Calculated properties

| crystal | space group | system | experiment | theory | remark | result |
|---|---|---|---|---|---|---|
| FePtP | P4/nmm, #129 | - | - | HSE06 hybrid DFT | - | volume 12.5 Å³/atom |
| MnAsS4 | C2/m | - | - | rev-vdW-DF2 | - | density of states within about 0.2 eV of the Fermi level 0.195 states/eV per atom; spin polarisation near the Fermi level -27.43 %; largest spin moment on one atom 2.360 μB |
| Cd2MgZn3Se6 | P1, #1 | - | - | DFT-LDA | - | hole mass (harmonic mean over directions) 0.227 m_e |
| In3NAs2 | P3m1, #156 | -1% biaxial strain in the (10-10) plane | - | r2SCAN meta-GGA | - | volume 23.6 Å³/atom |
| YN | P63/mmc, #194 | - | YN (Fm-3m): volume 14.65 Å³/atom (diffraction) | DFT-LDA | - | volume 16.4 Å³/atom |
| Cd3Zn3S2Se4 | P3m1 | - | - | Stillinger-Weber (force field) | without LO-TO splitting | highest zone-center phonon 419 cm-1 |
| K2PtS2 | Immm | - | - | M06 | - | calculated smallest direct gap 4.122 eV |
| Ti3Ir2ZnGaAl2 | Amm2, #38 | - | - | GAM | - | volume 15.2 Å³/atom |